Q: What does PBEsol+DMFT give for half-Heusler TiPtGe [F-43m]?
A: The calculated band gap Eg is 0.88 eV.

Q: What does OFR2 give for V₃Ta₅ [P4/mmm, No. 123]?
A: The calculated band gap Eg is 0.00 eV.

Q: What does HSE give for YMgAl4 [F-43m] (on the lattice of CaMgAl4)?
A: The calculated band gap Eg is 0.00 eV.

Task: estimate the HSE result for lanthanum antimonide [P6₃/mmc, No. 194].
Answer: calculated band gap Eg 0.00 eV
Experiment gives LaSb (NaCl type, Fm-3m) a band gap of 0 eV (a metal, no gap).

Task: estimate the DFT-LDA result for Pt₇Ni₄ [P-1, No. 2].
Answer: calculated band gap Eg 0.00 eV

Task: estimate the DD-r2SCANH result for MgB₂GeN₄ [I-42m, No. 121].
Answer: calculated band gap Eg 5.10 eV

Task: estimate the GW (G0W0 from PBE) result for ordered GeSe₀.₅Te₀.₅ [P2₁/m, No. 11] (+3.38% shear strain between [100] and [010]) (remark: doubtful: the step to a band edge, which was taken from another method's bands, may not hold here).
Answer: calculated band gap Eg 0.36 eV

Task: estimate the HSE06+D3(BJ) result for SnSSe [Pbcm].
Answer: calculated band gap Eg 2.66 eV
In the lab, SnSSe (alloy, P-3m1) shows a band gap of 1.59 eV (nanostructure, diffuse reflectance).

Q: What does PBE0-1/3 give for ordered Cd₀.₂Hg₀.₆Mg₀.₂Te [R3m, No. 160] (at 1.5 GPa)?
A: The calculated band gap Eg is 1.70 eV.

Task: estimate the r²SCAN result for BaScRhO6 [P312].
Answer: calculated band gap Eg 0.00 eV

Task: estimate the DD-RSH-CAM result for BaSrCa₂P₂O [I4mm, No. 107].
Answer: calculated band gap Eg 1.62 eV

Task: estimate the DD-r2SCANH result for Cs2NaCoC6N6 [Fm-3m] (+1.2% biaxial strain in the (001) plane).
Answer: calculated band gap Eg 9.75 eV

Task: estimate the TASK result for CsICl₆ [R-3, No. 148].
Answer: calculated band gap Eg 3.19 eV

Q: What does GGA-PBEsol give for La₄Ti₃O₁₂ [R-3, No. 148] (+5.4% shear strain between [11-20] and [1-100])?
A: The calculated band gap Eg is 2.80 eV.
Measurements on unstrained La4Ti3O12 (R-3) find a band gap of 3.9 eV (powder, diffuse reflectance).

Q: What does HSE give for Ba₂CoNaN [P4/mmm, No. 123]?
A: The calculated band gap Eg is 0.00 eV.

Q: What does HSEsol give for TiCuAgF8 [P3m1]?
A: The calculated band gap Eg is 0.00 eV.

Task: estimate the r2SCAN+rVV10 result for HfWVTe6 [P3m1].
Answer: calculated band gap Eg 0.00 eV

Q: What does r2SCAN+SOC give for Zr2PtSiGe [I4/m] (on the lattice of Ti2PtSiGe)?
A: The calculated band gap Eg is 0.00 eV.

Q: What does HSE give for NaNiTl2F6 [I4/mmm] (on the lattice of NaPdTl2F6)?
A: The calculated band gap Eg is 1.75 eV.

Task: estimate the rVV10 result for C18H12F4 [P-1] (remark: doubtful: the cell isn't fully relaxed).
Answer: calculated band gap Eg 1.37 eV

Q: What does r²SCAN give for pyrite-type platinum pernitride (+1.6% biaxial strain in the (001) plane, other dimensions held)?
A: The calculated band gap Eg is 1.34 eV.

Task: estimate the HSE12s result for Ba₂CuPd₃Zn₄ [C222, No. 21].
Answer: calculated band gap Eg 0.00 eV

Task: estimate the GGA-PBEsol result for CaInCl₃ [R3m, No. 160].
Answer: calculated band gap Eg 3.74 eV

Q: What does HSE give for ZrOsCoGa [F-43m, No. 216] (on the lattice of ZrFeCoGa) (remark: doubtful)?
A: The calculated band gap Eg is 0.62 eV.

Q: What does GLLB-SC give for ordered In₀.₅Ga₀.₅P [P3m1, No. 156]?
A: The calculated band gap Eg is 1.42 eV.
Experimentally, In0.5Ga0.5P (phase not stated) has a band gap of 1.86 eV (lattice-matched to GaAs; varies with ordering).

Q: What does GGA-PBEsol give for WMo₂S₂Se₂Te₂ [P3m1, No. 156] (-3% biaxial strain in the (0001) plane) (remark: doubtful: the gap is so narrow that the bands may be crossed or inverted)?
A: The calculated band gap Eg is 0.04 eV.

Task: estimate the GGA-PBEsol result for Ga4PAsSb2 [I-42m] (on the lattice of In4PAsSb2).
Answer: calculated band gap Eg 0.00 eV

Task: estimate the PBEsol+DMFT result for Sc₅Co₄In [P4/mmm, No. 123].
Answer: calculated band gap Eg 0.00 eV

Q: What does DFT-LDA give for Sn₈Pb [I4/mmm, No. 139]?
A: The calculated band gap Eg is 0.00 eV.

Q: What does HSE give for MoSbF₆ [R-3, No. 148]?
A: The calculated band gap Eg is 3.49 eV.

Task: estimate the N12 result for BiAs₇S₁₂ [Pm, No. 6] (on the lattice of BiAs7Se12).
Answer: calculated band gap Eg 0.78 eV

Q: What does HSE give for ordered Mg₀.₄Cd₀.₆S₀.₆Se₀.₄ [Imm2, No. 44] (+0.5% uniaxial strain along [001])?
A: The calculated band gap Eg is 2.35 eV.